Li2MgGeTe4 [I-4] / HSE06 (remark: without LO-TO splitting) / maximum zone-center phonon frequency (no LO-TO splitting) 326 1/cm
Pr3O4I [Cmcm] / r²SCAN (remark: without LO-TO splitting) / maximum zone-center phonon frequency (no LO-TO splitting) 546 1/cm
ZnBe2Te3 [Cc, monoclinic] / r2SCANh (remark: without LO-TO splitting) / maximum zone-center phonon frequency (no LO-TO splitting) 475 1/cm
BaHo2NiO5 [Immm, orthorhombic] / r2SCAN+U (remark: without LO-TO splitting) / maximum zone-center phonon frequency (no LO-TO splitting) 787 1/cm
SrAg2GeS4 [I222] / r²SCAN (remark: without LO-TO splitting) / maximum zone-center phonon frequency (no LO-TO splitting) 388 1/cm
Ba2CuO2Cl [R-3m, rhombohedral] / HSE06 (remark: without LO-TO splitting) / maximum zone-center phonon frequency (no LO-TO splitting) 635 1/cm
Gd2ZnTiO6 [P21/c, monoclinic] / r2SCAN+U (remark: without LO-TO splitting) / maximum zone-center phonon frequency (no LO-TO splitting) 689 1/cm
Ba2LuBiO6 [R-3, rhombohedral] / r2SCAN0 (remark: without LO-TO splitting) / maximum zone-center phonon frequency (no LO-TO splitting) 744 1/cm
Cu2CdSiTeSe3 [Cm] / r²SCAN (remark: without LO-TO splitting) / maximum zone-center phonon frequency (no LO-TO splitting) 393 1/cm
Sc2In4O9 [P-3c1, trigonal] / r²SCAN (remark: without LO-TO splitting) / maximum zone-center phonon frequency (no LO-TO splitting) 643 1/cm
CaAl12O19 [P63/mmc] / r2SCAN0 (remark: without LO-TO splitting) / maximum zone-center phonon frequency (no LO-TO splitting) 920 1/cm
CaPrCrO4 [Cmc21, orthorhombic] / r2SCAN+U (remark: without LO-TO splitting) / maximum zone-center phonon frequency (no LO-TO splitting) 808 1/cm
Mg2SnGeN4 [Pmn21, orthorhombic] / r2SCANh (remark: without LO-TO splitting) / maximum zone-center phonon frequency (no LO-TO splitting) 747 1/cm
LiFeGe2O6 [C2/c, monoclinic] / r2SCAN+U (remark: without LO-TO splitting) / maximum zone-center phonon frequency (no LO-TO splitting) 846 1/cm
LaRhO3 [Pnma] / r2SCANh (remark: without LO-TO splitting) / maximum zone-center phonon frequency (no LO-TO splitting) 643 1/cm
Sm2MnTiO6 [P21/c, monoclinic] / r2SCAN+U (remark: without LO-TO splitting) / maximum zone-center phonon frequency (no LO-TO splitting) 670 1/cm
tetragonal LiBO2 / HSE06 (remark: without LO-TO splitting) / maximum zone-center phonon frequency (no LO-TO splitting) 990 1/cm
CaGa2O4 [P21/c] / r2SCANh (remark: without LO-TO splitting) / maximum zone-center phonon frequency (no LO-TO splitting) 786 1/cm
Li2Ti4O9 [P-3c1] / r2SCANh (remark: without LO-TO splitting) / maximum zone-center phonon frequency (no LO-TO splitting) 866 1/cm
Li3Nb3TeO12 [P1, triclinic] / r²SCAN (remark: without LO-TO splitting) / maximum zone-center phonon frequency (no LO-TO splitting) 911 1/cm
schafarzikite-type ZnSb2O4 / r²SCAN (remark: without LO-TO splitting) / maximum zone-center phonon frequency (no LO-TO splitting) 740 1/cm [lab value: highest zone-centre phonon 676 cm⁻¹ (micro-Raman)]
BaCa3Ti4O12 [I4mm, tetragonal] / r2SCANh (remark: without LO-TO splitting) / maximum zone-center phonon frequency (no LO-TO splitting) 836 1/cm
LiMnTiO4 [C2/c] / r²SCAN (remark: without LO-TO splitting) / maximum zone-center phonon frequency (no LO-TO splitting) 653 1/cm
Zn2(AsO4)(OH) [Pnnm] / r2SCANh (remark: without LO-TO splitting) / maximum zone-center phonon frequency (no LO-TO splitting) 3794 1/cm [lab value: highest zone-centre phonon 3540 cm⁻¹ (powder, FTIR transmission)]